Computed values

CaGa2PdPt in I-4m2, No. 119 by PBEsol+DMFT => calculated band gap 0.00 eV
BrCsO6Pd in P312, No. 149 by DD-RSH-CAM => calculated band gap 5.01 eV
Ca3PF3 in P21/m by GGA-PBEsol => lowest optical phonon at the zone centre (negative if imaginary) -101.2 cm⁻¹
Ba2PbSe4Sr in P2/m, No. 10, +2.25% (001) biaxial strain, out-of-plane dimension fixed by LDA => energy relative to the unstrained cell 10.34 meV/atom, mean in-plane stress, positive in tension 2.230 GPa
Br4CrRb2 in I4/mmm, No. 139, in the Rb2CrCl4 lattice by r²SCAN => lowest optical phonon at the zone centre (negative if imaginary) 54.94 cm⁻¹
Ca2H4Pt in I4/mmm, No. 139 by PET-OMat-S (machine-learned potential) => energy of formation -0.64 eV/atom
Al2InLi3S6 in I-4, No. 82 by DD-r2SCANH => calculated smallest direct gap 5.156 eV
Cl6Li2RbY in R-3, No. 148, under an applied pressure of 4 GPa by GGA-PBEsol => lowest optical phonon at the zone centre (negative if imaginary) 54.02 cm⁻¹, mean electronic relative permittivity 2.871, long-wavelength refractive index (mean over directions) 1.694, birefringence (extraordinary less ordinary index) -0.095
N3Nb4Ti2 in Cm, No. 8 by mBEEF => volume 12.8 Å³/atom
CHf3N3Nb in Immm, No. 71, in the Hf3ZrCN3 lattice by GGA-PBEsol => calculated band gap 0.00 eV
magnesium thioaluminate in P-42m, No. 111 by HSE06 => calculated band gap 4.03 eV; vs observed: MgAl2S4 (Pnma): optical gap = 4.33 eV (at 13 K, by optical absorption, on a single crystal)
Ti2TaNi in P4/mmm by HSE06 => calculated band gap 0.00 eV
Rb3SeO4F in P-43m by GGA-PBEsol => static permittivity 6.2
iron diarsenide in I4/mcm, No. 140 by r²SCAN (remark: without LO-TO splitting) => top optical phonon 241 cm-1
ScIn2Al in P4/mmm by HSE12s => elastic constant C33 119.9 GPa, elastic constant C44 31.88 GPa, Poisson's ratio (Hill average) 0.285, longitudinal speed of sound in a polycrystal 4.457 km/s, transverse speed of sound in a polycrystal 2.445 km/s, elastic Debye temperature 295.0 K
CoFe2Mn2Ni in P4mm, No. 99 by r²SCAN => energy of formation 0.06 eV/atom